Calculated properties

compound, symmetry, case, functional, remark, result, expt.
rutile tin dioxide, -, "point defect Li_Sn, 1 of 8 replaced", DD-r²SCANH, doubtful, calculated largest energy gap near the Fermi level 1.426 eV; total magnetic moment per cell 3 Bohr magnetons; max. atomic spin moment m_s 0.438 Bohr magnetons, "undoped SnO2 (rutile, P42/mnm): band gap 3.8 eV (powder, UV-vis-NIR diffuse reflectance)"
CoZrGe, #129, "(100) slab, d_slab = 3.8 Å", MS0, -, electronic DOS in a window of about ±0.2 eV centered on the Fermi energy 0.866 states/eV per atom, -
CuPdHf, #129, "point defect Pd_Hf×, 24-atom simulation cell, with respect to the elemental phases", PBEsol, -, defect formation energy 1.76 eV, -
MgCu2SiS2Te2, Fmm2, -, PBEsol, -, elastic Debye temperature θ_D 267.0 K; harmonic average of the effective mass of holes over crystal directions 0.433 m₀, -
GaCoRuV, #99, "neutral vanadium antisite on the Ru site, supercell of 32 atoms", r²SCAN, doubtful, electronic DOS in a window of about ±0.4 eV centered on the Fermi energy 0.543 states/eV per atom; spin polarisation of the electronic states near the Fermi level 57.78 %; total magnetic moment per cell 7.023 Bohr magnetons; max. atomic spin moment m_s 1.092 Bohr magnetons, -
Ruddlesden-Popper Sr3Fe2O6, I4/mmm, "(101) surface, 11.2 Å film", HSEsol, not the ground state, magnetization M 0.91 μB per atom, -
Ga2AsSb, #4, "(100) slab, d_slab = 7.6 Å", r²SCAN, -, calculated band gap 0.23 eV, "bulk GaAs0.5Sb0.5 (alloy, F-43m): band gap 0.81 eV"
Cs2RbFeF6, Fm-3m, "(110) surface, 6.5 Å film", PBEsol+SOC, -, max. atomic spin moment m_s 4.134 Bohr magnetons; maximum magnitude of the site-projected orbital moment 0.014 Bohr magnetons, -
Au4YCa3, #229, "point defect Na_Ca, 1 of 12 replaced", PBEsol, -, substitution energy E_sub 1.09 eV, -
CuLaAs, #63, -, r²SCAN, -, volume per atom 21.5 Å³ per atom, -
Ga4InAsSb4, #44, "(100) slab, d_slab = 6.5 Å", HSE06, -, CBM depth below vacuum 4.42 eV, -
Ir5VSc2B2, #127, "point defect Ru_Ir (4-fold site), 1 of 20 replaced", r²SCAN, -, electronic DOS in a window of about ±0.4 eV centered on the Fermi energy 0.331 states/eV per atom; spin polarisation of the electronic states near the Fermi level 52.38 %; max. atomic spin moment m_s 1.170 Bohr magnetons, -
ZrPbSc2O6, #146, "point defect Zr_Sc× (site 1 of 2), supercell of 70 atoms", HSE06, -, calculated largest energy gap near the Fermi level 2.981 eV; calculated HOMO-LUMO energy gap ΔE_HL 1.201 eV; total magnetic moment per cell 1 Bohr magnetons; max. atomic spin moment m_s 0.154 Bohr magnetons, -
eta-Cu2Ti4O, -, -, optPBE-vdW, -, electronic DOS in a window of about ±0.4 eV centered on the Fermi energy 0.899 states/eV per atom; spin polarisation of the electronic states near the Fermi level -4.19 %; max. atomic spin moment m_s 0.122 Bohr magnetons, -
gallium monochloride (GaCl), #12, "isolated sheet, number of layers: 1", MS0, -, ionisation energy 4.90 eV, -
HgAg2SI2, #36, "(100) slab, d_slab = 20.3 Å", LDA, doubtful: it includes the strain energy of another functional's geometry, surface energy per unit area 0.21 J/m^2, -